DFT results

Calculations on rhombohedral Al1 O3 Y1 in R-3c (biaxial ε∥ = +0.75%, (0001) plane) with r2SCAN meta-GGA yield a volume of 10.2 Å³ per atom. When unstrained Al1 O3 Y1 (P63/mmc) is measured, the volume is 12.34 Å³/atom (diffraction).
With GGA-PBE, we obtain for tetragonal Hf3 O8 Zr1 in P4/mmm a volume of 11.1 Å³ per atom.